BaZn2(AsO4)2 (P21/c): calculated and measured properties

Volume
- calculated, r2SCAN meta-GGA: 16.01 Å³/atom
- calculated, HSE06 hybrid DFT: 16.22 Å³/atom
- expt.: 15.90 Å³/atom (diffraction)